half-Heusler LuPtBi (F-43m): calculated and measured properties

Debye temperature
- calculated, PBEsol: 211.8 K
- calculated, HSE06+D3: 236 K
- calculated, optB88-vdW: 199 K
- calculated, r2SCAN: 214 K
- calculated, HSE06: 223 K
- calculated, vdW-DF2: 171 K
- calculated, PBE0: 225 K
- calculated, AM05: 213 K
- calculated, PBE: 201.5 K
- calculated, MACE-MPA-0 (machine-learned potential): 179.4 K
- calculated, optB86b-vdW: 205 K
- calculated, r2SCAN0: 233 K
- calculated, r2SCAN+rVV10: 219 K
- calculated, LDA: 217 K
- experiment: 190 K (cubic half-Heusler, calorimetric, specific heat)

Lattice constant a
- calculated, PBE: 6.676 Å
- calculated, PBE0: 6.619 Å
- calculated, PBEsol: 6.579 Å
- calculated, PBE+D3: 6.597 Å
- calculated, RPBE: 6.737 Å
- calculated, MS2: 6.573 Å
- calculated, vdW-DF2: 6.882 Å
- calculated, B3LYP: 6.724 Å
- calculated, HSE06: 6.621 Å
- calculated, vdW-DF3-opt2: 6.627 Å
- calculated, OFR2: 6.581 Å
- calculated, LDA: 6.514 Å
- calculated, r2SCAN: 6.628 Å
- calculated, HSE06+D3: 6.51 Å
- experiment: 6.578 Å (single crystal, X-ray diffraction)
- experiment: 6.586 Å (295 K, powder X-ray diffraction refinement)